Computed values

SnGe3Si2N8 (Pm, No. 6) (-1.6% uniaxial strain along [010]) was studied in GGA-PBEsol, where its longest distance from N to its first shell of neighbours equals 2.007 Å and its mean transverse strain equals 0.317 %. Within rVV10, Sn4Ge4Se7Te (Pm) is found to have a hole mass (harmonic mean over directions) of 0.467 m_e. Within GGA-PBEsol, ordered NaBr0.75Cl0.25 (Pm-3m, No. 221) (at 1.5 GPa) (remark: without LO-TO splitting) is found to have a highest zone-center phonon frequency of 188 cm-1. Within GGA-PBEsol, Ca8Sb4OH2 (I4/mmm, No. 139) is found to have a hole mass (harmonic mean over directions) of 0.352 m_e. β-Cu2As2O7 was studied in DFT-LDA, where its density of states within about 0.4 eV of the Fermi level equals 0.395 states/eV per atom and its largest spin moment on one atom equals 0.000 μB. BaCaF2Br2 (R3m, No. 160) was studied in GGA-PBEsol, where its volume equals 25.6 Å³/atom. IrCoNiSi6 (I4mm, No. 107) was studied in PET-OMat-S (machine-learned potential), where its bulk modulus equals 155 GPa. Within PET-MAD-S 1.6 (machine-learned potential), HfNb2Mo3N6 (P3m1, No. 156) is found to have a bulk modulus of 295 GPa. Within PET-OMat-S (machine-learned potential), Pb5C3Ge2 (R3m, No. 160) (at 1 GPa) is found to have a volume of 23.6 Å³/atom. ordered Hf0.4Zr0.6O2 (R-3m, No. 166) (+3% biaxial strain in the (11-20) plane) was studied in SevenNet-l3i5+D3(BJ) (machine-learned potential), where its energy relative to the unstrained cell equals 23.19 meV/atom and its mean in-plane stress, positive in tension equals 11.26 GPa. Within PET-MAD-S 1.6 (machine-learned potential), MgZnHfSnO6 (R3, No. 146) is found to have a volume of 11.3 Å³/atom. LiLaW2O8 (I-4, No. 82) was studied in GGA-PBEsol, where its volume equals 13.2 Å³/atom. Within GGA-PBE, MgCdHg2Te4 (Pmm2, No. 25) (+0.75% uniaxial strain along [001]) is found to have an energy relative to the unstrained cell of 0.130 meV/atom and a uniaxial stress, positive in tension of 0.164 GPa. Within GGA-PBEsol, InGa2N3 (P3m1) (+1.2% uniaxial strain along [1-100]) is found to have a hole mass (harmonic mean over directions) of 0.196 m_e, an energy relative to the unstrained cell of 1.157 meV/atom and a uniaxial stress, positive in tension of 2.539 GPa. Within LDA (VWN), Ca2MgF6 (P-3m1) is found to have a theoretical smallest direct gap of 6.488 eV. YTaO4 (P-4m2, No. 115) was studied in HSE, where its theoretical smallest direct gap equals 4.378 eV. Measurements on YTaO4 (C2/c) find an optical gap of 5.0 eV (single crystal, absorption edge from Tauc plots of polarized transmittance). ordered W0.25Mo0.75S2 (Pmm2, No. 25) (at 4.5 GPa) was studied in vdW-DF-C09, where its theoretical smallest direct gap equals 1.281 eV. PtPd2NiSi4 (Pm, No. 6) (+1% uniaxial strain along [010]) was studied in GGA-PBEsol, where its volume equals 14.0 Å³/atom. Within WC, monoclinic AgO (+1.6% biaxial strain in the (001) plane) (remark: doubtful) is found to have an energy relative to the unstrained cell of 1.852 meV/atom and a mean in-plane stress, positive in tension of 1.464 GPa. Within DFT-LDA, Sr3MgPtO6 (R-3c) (remark: doubtful) is found to have a mean electron effective mass of 2.86 m_e. RuCo2PtSi8 (P4/mmm, No. 123) was studied in SevenNet-l3i5 (machine-learned potential) (remark: doubtful: it relaxed to a cell whose proportions differ from the given one's by over 8%; without LO-TO splitting), where its highest zone-center phonon frequency equals 407 cm-1. Within PET-MAD-S 1.6 (machine-learned potential), a 2D sheet of GeSe (remark: doubtful: it relaxed to a cell whose proportions differ from the given one's by over 8%) is found to have a mean in-plane Young's modulus of the sheet of 24.99 N/m. Within PET-OMat-S (machine-learned potential), YHg (Pm-3m, No. 221) (+2% biaxial strain in the (001) plane, other dimensions held) is found to have an energy relative to the unstrained cell of 8.538 meV/atom and a mean in-plane stress, positive in tension of 2.537 GPa. Within rVV10, In8MoSSe6 (P3m1) is found to have a volume of 29.4 Å³/atom. Within DFT-LDA, VO (I4/mmm, No. 139) is found to have a volume of 8.8 Å³/atom. As measured, VO (Fm-3m) has a volume of 8.57 Å³/atom (diffraction). Within PET-OMat-S (machine-learned potential), BaMnPAs (I4/mmm, No. 139) (-1.6% biaxial strain in the (110) plane) is found to have a volume of 21.6 Å³/atom. Within PET-OMat-S (machine-learned potential), B2AsSb (R3m, No. 160) is found to have a formation energy of 0.26 eV/atom. Within rev-vdW-DF2, Hf2SeSH4 (P4/mmm, No. 123) is found to have a formation energy of -0.34 eV/atom. Within GGA-PBE, ordered Ga0.5Al0.5P (P-4m2, No. 115) (+1% biaxial strain in the (001) plane) (remark: without LO-TO splitting) is found to have a highest zone-center phonon frequency of 419 cm-1. Within MACE-MPA-0+D3(BJ) (machine-learned potential), Ga4TeSe2S (P3m1, No. 156) (remark: without LO-TO splitting) is found to have a highest zone-center phonon frequency of 297 cm-1. Within GGA-PBE, β-PbO2 (P42/mnm) (-0.8% uniaxial strain along [110]) is found to have a lattice constant a of 5.057 Å, a lattice constant c of 3.460 Å, a density of 8.980 g/cm³, a mean distance to the nearest neighbour of 2.202 Å, a shortest distance from Pb to its first shell of neighbours of 2.196 Å and a longest distance from Pb to its first shell of neighbours of 2.212 Å. Measurements on unstrained PbO2 (P42/mnm) find a density of 9.38 g/cm³ (given as specific gravity). Measurements on unstrained PbO2 (rutile type, P42/mnm) find a = 4.94, c = 3.36 Å. TiCoPt3Si10 (R3m, No. 160) was studied in GGA-PBE, where its volume equals 15.8 Å³/atom.